Computed values

Q: What does r2SCAN meta-GGA give for grossite (CaAl4O7)?
A: The volumetric mass density is 2.897 g/cm³, the mean nearest-neighbour distance is 1.795 angstrom, the unit-cell edge length a is 12.86 angstrom, the cell length b is 8.876 angstrom, the c is 5.449 angstrom and the cell angle beta (conventional cell) is 106.5 deg.
In the lab, CaAl4O7 (C2/c) shows a density of 2.9 g/cm³ (specific gravity) and a = 12.886, b = 8.883, c = 5.442 Å (295 K, powder X-ray diffraction, on the paper's own axes).

Task: estimate the HSE06 hybrid DFT result for Al2 Ba1 Te4 [Cccm].
Answer: volumetric mass density 4.627 g/cm³, mean nearest-neighbour distance 2.764 angstrom, unit-cell edge length a 6.737 angstrom, cell length b 12.20 angstrom, c 12.25 angstrom and mean bond length between the Al site and its 4 nearest neighbours 2.631 angstrom

Task: estimate the r2SCAN meta-GGA result for Al1 Ru1 Sc2 [Fm-3m].
Answer: volumetric mass density 5.097 g/cm³, mean nearest-neighbour distance 2.846 angstrom, unit-cell edge length a 6.573 angstrom and mean bond length between the Al site and its 8 nearest neighbours 2.846 angstrom

Task: estimate the r2SCAN+rVV10 result for Ca3In3S3ICl2 [Cm].
Answer: volumetric mass density 3.584 g/cm³, mean nearest-neighbour distance 2.822 angstrom, unit-cell edge length a 6.967 angstrom, cell length b 12.06 angstrom, c 8.692 angstrom and cell angle beta (conventional cell) 105.7 deg